{"compound": "GaInAs2", "space_group": "P-4m2", "method": "HSE", "theoretical SOC-corrected band gap [eV]": 0.59, "measured": "Ga0.5In0.5As (alloy, F-43m): band gap = 0.72 eV (polycrystal, 300 K, direct, n = 5e16 to 2.5e18 cm-3, photoconductivity)"}
{"compound": "MgGeAs2", "space_group": "I-42d", "method": "HSE", "theoretical SOC-corrected band gap [eV]": 1.53}
{"compound": "PbSe", "space_group": "Fm-3m", "method": "HSE", "theoretical SOC-corrected band gap [eV]": 0.31, "measured": "band gap = 0.27 eV (powder, diffuse reflectance)"}
{"compound": "InAgTe2", "space_group": "I-42d", "method": "HSE", "theoretical SOC-corrected band gap [eV]": 0.81, "measured": "band gap = 0.96 eV (chalcopyrite)"}
{"compound": "InAgSe2", "space_group": "I-42d", "method": "HSE", "theoretical SOC-corrected band gap [eV]": 0.90, "measured": "band gap = 1.2 eV (powder, optical band gap)"}
{"compound": "AlAgTe2", "space_group": "I-42d", "method": "r2SCAN+rVV10", "theoretical SOC-corrected band gap [eV]": 1.56, "measured": "band gap = 2.35 eV"}
{"compound": "MoS2", "space_group": "P6_3/mmc", "method": "dielectric-dependent hybrid r2SCAN", "theoretical SOC-corrected band gap [eV]": 1.34}
{"compound": "SnCaO3", "space_group": "Pnma", "method": "HSE", "theoretical SOC-corrected band gap [eV]": 4.22, "measured": "band gap = 4.4 eV (powder, diffuse reflectance)"}
{"compound": "SnSe2", "space_group": "P-3m1", "method": "HSE", "theoretical SOC-corrected band gap [eV]": 1.28, "measured": "band gap = 1.0 eV (CdI2 type (C6), indirect)"}
{"compound": "ZnS", "space_group": "F-43m", "method": "dielectric-dependent hybrid r2SCAN", "theoretical SOC-corrected band gap [eV]": 3.99, "measured": "band gap = 3.7 eV (sphalerite, 0 K)"}
{"compound": "MgSiAs2", "space_group": "I-42d", "method": "dielectric-dependent hybrid r2SCAN", "theoretical SOC-corrected band gap [eV]": 2.00, "measured": "band gap = 1.83 eV"}
{"compound": "BeTe", "space_group": "F-43m", "method": "HSE", "theoretical SOC-corrected band gap [eV]": 2.39, "measured": "band gap = 2.8 eV (indirect)"}